How well do first-principles methods describe HoVO4 (I41/a)?

Lattice constant c. Calculations give 11.08 Å with DFT-PBEsol. In the lab it is 11.209 Å (powder, X-ray diffraction).

Bulk modulus. Calculations give 164 GPa with DFT-r2SCAN and 161 GPa with DFT-PBEsol. In the lab it is 160 GPa (powder, high-pressure XRD in argon).

Lattice constant a. Calculations give 5.002 Å with DFT-PBEsol. Experiment gives 5.021 Å (powder, X-ray diffraction).